DFT results

Crystal	Space group	System	Functional	Theoretical electronic band gap [eV]	experiment
rutile germanium(IV) oxide	P42/mnm, tetragonal	-0.75% biaxial strain in the (001) plane	DFT-r2SCAN	2.35	unstrained GeO2 (rutile, P42/mnm): optical gap 5.35 eV (direct-allowed transition)
ScAuGe	F-43m, cubic	-	DFT-r2SCAN	0.39	-
zinc-blende ZnTe	-	-	MS2	1.61	band gap 2.26 eV
NbN	P-62m	-	DFT-PBEsol	0.00	NbN (δ, cubic, Fm-3m): band gap 0 eV (a metal, no gap)
wurtzite SiGe	P63mc	-2.4% biaxial strain in the (0001) plane, other dimensions held	GLLB-SC	0.68	Si0.5Ge0.5 (alloy, amorphous): optical gap 1.43 eV (film, hydrogenated a-Si,Ge:H, about 50 at.% Ge, magnetron sputtered, Tauc plot)
LiPbF3	Pm-3m, cubic	-	DFT-HSE06	5.19	-
InGaN2	R3m	-	HSE06@PBE	1.18	In0.5Ga0.5N (alloy, wurtzite, P63mc): band gap 1.75 eV (film, 295 K, optical absorption)
γ-copper monobromide	F-43m, cubic	-	DFT (LDA)	0.44	band gap 3.08 eV